ZrMoN2 [Pnma] was studied in r²SCAN, where its a-axis lattice constant equals 5.518 Å, its b lattice parameter equals 3.049 Å, its lattice parameter c equals 10.47 Å, its crystal density equals 8.112 g/cm^3, its avg. NN distance r_NN equals 2.161 Å and its minimum nearest-neighbour distance equals 2.116 Å.

Within r²SCAN, a hafnium-for-tungsten substitution (HfW) (site 2 of 2) in monoclinic Pt3Mo7W2 [Pm] (1 in 4) is found to have an a-axis lattice constant of 5.638 Å, a b lattice parameter of 3.928 Å, a lattice parameter c of 8.977 Å, a mean dopant–neighbour distance over the 12 closest atoms of 2.878 Å and a relative variation of the volume per atom of 1.453 %.

Within r²SCAN, a cadmium-for-indium substitution (CdIn) in monoclinic In2ZnMg5 [C2/m] (1 in 8) is found to have an a-axis lattice constant of 6.232 Å, a b lattice parameter of 6.230 Å, a lattice parameter c of 9.279 Å, a mean dopant–neighbour distance over the 12 closest atoms of 3.135 Å and a relative variation of the volume per atom of -0.586 %.

Within r²SCAN, monoclinic Cr5CsS8 [C2/m] (remark: not the ground state) is found to have an a-axis lattice constant of 18.09 Å, a b lattice parameter of 3.515 Å and a lattice parameter c of 8.857 Å. In the lab, Cr5CsS8 (C2/m) shows a = 17.915, b = 3.464, c = 8.732 Å (diffraction, on the paper's own axes).

Within r²SCAN, Pd2OCl2 [I41/amd] is found to have an a-axis lattice constant of 6.368 Å and a lattice parameter c of 9.878 Å. When Pd2OCl2 (I41/amd) is measured, a = 6.313, c = 9.872 Å.

Within r²SCAN, an iodine-for-bromine substitution (IBr) in tetragonal AgLuFr2Br6 [I4/mmm] (1 in 18) is found to have an a-axis lattice constant of 7.954 Å, a lattice parameter c of 11.32 Å, a mean dopant–neighbour distance over the 2 closest atoms of 2.957 Å and a relative variation of the volume per atom of 1.434 %.

Within r²SCAN, a tin-for-lead substitution (SnPb) (next to 6 S) in rhombohedral Pb4S3Se [R-3m] (1 in 16) (remark: doubtful: the cells may differ in a second way, such as a distortion that only some of them made, so their differences needn't come from the stated change) is found to have an a-axis lattice constant of 4.259 Å, a lattice parameter c of 41.76 Å, a mean dopant–neighbour distance over the 6 closest atoms of 2.960 Å and a relative variation of the volume per atom of -0.003 %.

Within r²SCAN+D3(BJ), CdI2-type SiS2 [P-3m1] is found to have an a-axis lattice constant of 3.272 Å and a lattice parameter c of 5.838 Å.

Within r²SCAN+D3(BJ), a platinum-for-niobium substitution (PtNb) (site 2 of 2) in hexagonal NbSe2 [P63/mmc] (1 in 16) is found to have an a-axis lattice constant of 3.460 Å, a lattice parameter c of 25.21 Å, a mean dopant–neighbour distance over the 6 closest atoms of 2.634 Å and a relative variation of the volume per atom of 0.278 %.

Within GGA-PBEsol, monoclinic In3Au6Sb2 [P21/c] is found to have an a-axis lattice constant of 6.351 Å, a b lattice parameter of 7.508 Å, a lattice parameter c of 9.853 Å, a crystal density of 12.51 g/cm^3, an avg. NN distance r_NN of 2.751 Å and a lattice angle β of the conventional cell of 90.43 degrees.

Within r²SCAN, tetragonal Al6Ni3Co2Rh [P4/mmm] is found to have an a-axis lattice constant of 2.900 Å and a lattice parameter c of 17.03 Å.

A lithium-for-zinc substitution (LiZn) in cubic SnInZn [F-43m] (1 in 8) was studied in r²SCAN, where its a-axis lattice constant equals 6.594 Å, its mean dopant–neighbour distance over the 8 closest atoms equals 2.810 Å and its relative variation of the volume per atom equals -0.938 %.

Within r²SCAN, tetragonal MoZrN [P4/nmm] is found to have an a-axis lattice constant of 3.214 Å, a lattice parameter c of 7.819 Å, a crystal density of 8.275 g/cm^3, an avg. NN distance r_NN of 2.227 Å and a minimum nearest-neighbour distance of 2.201 Å.

Within r²SCAN, tetragonal AlCu3 [I4/mmm] is found to have an a-axis lattice constant of 3.604 Å and a lattice parameter c of 7.424 Å.

monoclinic ZrO2 was studied in r²SCAN, where its a-axis lattice constant equals 5.154 Å, its b lattice parameter equals 5.226 Å, its lattice parameter c equals 5.331 Å and its lattice angle β of the conventional cell equals 99.41 degrees. Measurements on it find a = 5.145, b = 5.208 Å (monoclinic (baddeleyite), on the paper's own axes).

An aluminum-for-cadmium substitution (AlCd) (site 1 of 5) in trigonal HgCd5S3Se3 [P3m1] (1 in 15) was studied in r²SCAN, where its a-axis lattice constant equals 4.247 Å, its lattice parameter c equals 20.80 Å, its mean dopant–neighbour distance over the 4 closest atoms equals 2.345 Å and its relative variation of the volume per atom equals -0.470 %.

A fluorine-for-oxygen substitution (FO) (site 3 of 4) in orthorhombic Fe4Bi2O9 [Pbam] (1 in 18) was studied in r²SCAN (remark: not the ground state), where its a-axis lattice constant equals 8.010 Å, its b lattice parameter equals 8.458 Å, its lattice parameter c equals 6.078 Å, its mean dopant–neighbour distance over the 3 closest atoms equals 2.143 Å and its relative variation of the volume per atom equals 0.045 %.

An iodine-for-selenium substitution (ISe) (next to 2 Mn) in orthorhombic MnGdCsSe3 [Cmcm] (1 in 18) was studied in GGA-PBEsol (remark: not the ground state), where its a-axis lattice constant equals 4.175 Å, its b lattice parameter equals 15.91 Å, its lattice parameter c equals 11.06 Å, its mean dopant–neighbour distance over the 2 closest atoms equals 2.832 Å and its relative variation of the volume per atom equals 1.498 %.

An oxygen-for-carbon substitution (OC) (site 1 of 2) in triclinic Ti2CN [P-1] (1 in 6) was studied in r²SCAN, where its a-axis lattice constant equals 3.025 Å, its b lattice parameter equals 5.237 Å, its lattice parameter c equals 7.990 Å, its mean dopant–neighbour distance over the 6 closest atoms equals 2.198 Å and its relative variation of the volume per atom equals -0.243 %.

Within r²SCAN, Ge substituting for Si in Cu2SiTe3 [Fdd2] (1 in 4) is found to have an a-axis lattice constant of 8.431 Å, a b lattice parameter of 25.24 Å, a lattice parameter c of 11.82 Å, a mean dopant–neighbour distance over the 4 closest atoms of 2.658 Å and a relative variation of the volume per atom of 0.609 %.

Within r²SCAN, tetragonal SnPd5Si [P4/mmm] is found to have an a-axis lattice constant of 3.973 Å and a lattice parameter c of 6.938 Å. Measurements on SnPd5Si (P4/mmm) find a = 3.95, c = 6.959 Å (cell quoted from ICSD entry 649621).

Within r²SCAN, a cadmium-for-palladium substitution (CdPd) (site 2 of 2) in D022 Pd3Ta (1 in 27) is found to have an a-axis lattice constant of 3.891 Å, a lattice parameter c of 8.086 Å, a mean dopant–neighbour distance over the 12 closest atoms of 2.821 Å and a relative variation of the volume per atom of 0.827 %.

pyrite-type RuO2 was studied in GGA-PBEsol, where its a-axis lattice constant equals 4.817 Å. When it is measured, a = 4.859 Å (time-of-flight neutron powder diffraction).

Within GGA-PBEsol, orthorhombic TlCuTe2 [Fdd2] is found to have an a-axis lattice constant of 8.829 Å, a b lattice parameter of 8.857 Å, a lattice parameter c of 12.55 Å, a crystal density of 7.082 g/cm^3, an avg. NN distance r_NN of 2.634 Å and a mean Tl–neighbor distance (4 nearest neighbors) of 2.899 Å.

pilsenite (Bi4Te3) was studied in r²SCAN, where its a-axis lattice constant equals 4.469 Å and its lattice parameter c equals 43.65 Å. As measured, it has a = 4.444 Å (powder XRD).

Within r²SCAN, Fe3O4 [Cmcm] (remark: not the ground state) is found to have an a-axis lattice constant of 2.870 Å, a b lattice parameter of 9.678 Å and a lattice parameter c of 9.861 Å.

Within r²SCAN, a cobalt-for-nickel substitution (CoNi) in monoclinic Ni6Pd2PtCa3 [C2/m] (1 in 18) is found to have an a-axis lattice constant of 8.694 Å, a b lattice parameter of 5.044 Å, a lattice parameter c of 8.997 Å, a mean dopant–neighbour distance over the 7 closest atoms of 2.534 Å and a relative variation of the volume per atom of 0.363 %.

Within r²SCAN, Si5C7 [Pmm2] is found to have an a-axis lattice constant of 2.939 Å, a b lattice parameter of 3.011 Å and a lattice parameter c of 13.30 Å.

A magnesium-for-thallium substitution (MgTl) in orthorhombic GaTlO2 [Ima2] (1 in 8) was studied in r²SCAN, where its a-axis lattice constant equals 5.771 Å, its b lattice parameter equals 8.069 Å, its lattice parameter c equals 5.334 Å, its mean dopant–neighbour distance over the 3 closest atoms equals 2.032 Å and its relative variation of the volume per atom equals -1.119 %.

orthorhombic Sr2OTe [Cmcm] was studied in HSE, where its a-axis lattice constant equals 4.256 Å, its b lattice parameter equals 14.79 Å, its lattice parameter c equals 7.234 Å, its crystal density equals 4.651 g/cm^3, its avg. NN distance r_NN equals 2.654 Å and its minimum nearest-neighbour distance equals 2.396 Å.

Within r²SCAN, a cadmium-for-yttrium substitution (CdY) (site 2 of 2) in rhombohedral ZrY2CaO6 [R3] (1 in 8) is found to have an a-axis lattice constant of 5.703 Å, a lattice parameter c of 14.97 Å, a mean dopant–neighbour distance over the 6 closest atoms of 2.325 Å and a relative variation of the volume per atom of -0.036 %.

A nitrogen-for-oxygen substitution (NO) (4-fold site) in orthorhombic Cu3NiO6 [Cmmm] (1 in 18) was studied in r²SCAN (remark: doubtful), where its a-axis lattice constant equals 6.763 Å, its b lattice parameter equals 9.543 Å, its lattice parameter c equals 2.952 Å, its mean dopant–neighbour distance over the 2 closest atoms equals 1.909 Å and its relative variation of the volume per atom equals -2.276 %.